[PBE+D3(BJ)] MoS3SeW in No. 156: theoretical direct band gap = 1.016 eV
[r2SCAN meta-GGA] 2H-tungsten diselenide, +1.5% biaxial strain in the (0001) plane, other dimensions held: theoretical direct band gap = 1.466 eV [measured: WSe2 (P63/mmc): smallest direct gap = 1.69 eV (as the energy of the A exciton, extrapolated to 0 K, by reflectance contrast spectroscopy, on a flake 20 nm thick)]
[DFT (PBEsol)] potassium trisulfide in No. 36: theoretical direct band gap = 1.296 eV
[PBE+D3(BJ)] Al2AsSb in No. 156, -1% uniaxial strain along [1-100]: theoretical direct band gap = 0.514 eV
[DFT (PBEsol)] BaPTe3 in No. 14: theoretical direct band gap = 1.028 eV
[DFT (PBE)] Cs2HgO2 in I4/mmm, -1% biaxial strain in the (001) plane: theoretical direct band gap = 2.123 eV
[DFT-LDA] InGaS2 in P-3m1, on the lattice of InGaSe2: theoretical direct band gap = 0.282 eV
[DFT (PBE)] HfSSe in Cm: theoretical direct band gap = 0.160 eV
[r2SCAN meta-GGA] Al3N6Sc2Y in No. 8: theoretical direct band gap = 1.776 eV
[TPSS] cubic Ba2BiTaO6 in Fm-3m: theoretical direct band gap = 2.725 eV [measured: Ba2BiTaO6 (R-3): band gap = 3.2 eV (film, 40 nm, optical absorption)]
[WC] Al4AsP3 in No. 6, -0.75% biaxial strain in the (100) plane: theoretical direct band gap = 1.299 eV
[r2SCAN meta-GGA] Al2In2N5Sc in No. 160, on the lattice of In2GaAl2N5: theoretical direct band gap = 1.747 eV